- SiSe2 in No. 180: CHGNet 0.3.0 (machine-learned potential) cell volume per atom 35.1 Å³/atom [expt.: SiSe2 (Ibam): volume = 28.28 Å³/atom (diffraction)]
- TiS2 in P-3m1, -1.2% biaxial strain in the (0001) plane: r²SCAN+rVV10 electronic density of states near the Fermi level (within about 0.2 eV) 0.070 states/eV per atom, strain-induced change in total energy 3.685 meV atom⁻¹, half-trace of the in-plane stress tensor (compression negative) -2.237 GPa
- MnCoPdNi in Pmmm, -1% biaxial strain in the (100) plane: GGA-PBE unit-cell edge length a 3.733 Å, lattice parameter b 3.678 Å, lattice parameter c 3.680 Å, crystal density 9.169 g cm⁻³, ⟨dNN⟩ 2.601 Å, shortest Mn–neighbor distance in the first coordination shell 2.601 Å
- TaAs2 in No. 180: GGA-PBEsol lowest ω_opt(Γ) (< 0 if imaginary) 70.91 cm^-1
- HfSi3O8 in C2: CHGNet 0.3.0+D3(BJ) (machine-learned potential) cell volume per atom 16.5 Å³/atom
- B1 ZnO: PBE+D3 cell volume per atom 10.0 Å³/atom [expt.: ZnO (P63mc): volume = 11.90 Å³/atom (298 K, diffraction)]
- W2Mo2Se7Te in Pm, -2% biaxial strain in the (001) plane: PET-OMAD-S+D3(BJ) (machine-learned potential) cell volume per atom 18.7 Å³/atom
- HfGeSi2O8 in No. 47: GGA-PBEsol average electron effective mass 0.43 mₑ
- CeB6 in No. 221: r²SCAN isotropic Poisson ratio (VRH) 0.205, isotropic aggregate VP 8.479 km/s, shear sound speed (polycrystalline) 5.167 km/s, Debye temperature from elastic constants 789.9 K [expt.: Debye temperature = 520 K (diffraction, x-ray)]
- ordered TiSe0.5Te1.5 in No. 156: rev-vdW-DF2 cell volume per atom 26.0 Å³/atom
- Ag3Au2InSn2 in No. 6, under uniaxial strain of -0.8% in the [001] direction: GGA-PBEsol electronic density of states near the Fermi level (within about 0.2 eV) 0.306 states/eV per atom, strain-induced change in total energy 0.031 meV atom⁻¹, uniaxial stress (+ tensile, − compressive) -0.175 GPa
- hexagonal Li3P in No. 194: HSE06@PBE computed band gap 1.30 eV
- 1T-TiTe2: optB88-vdW electronic density of states near the Fermi level (within about 0.2 eV) 0.462 states/eV per atom, average Fermi velocity 3.667 10⁵ m/s
- RuCo2PdSi8 in P4/mmm: GGA-PBE electronic density of states near the Fermi level (within about 0.4 eV) 0.328 states/eV per atom
- zincblende BN, under 3 GPa: GGA-PBEsol harmonic mean of the directional hole effective masses 0.514 mₑ
- B20 MnSi in No. 198, biaxial ε∥ = +0.5%, (001) plane: GGA-PBEsol net spin moment 0.47 Bohr magnetons per atom [expt.: unstrained MnSi (P213): saturation moment per atom = 0.2 μB (magnetization measurement)]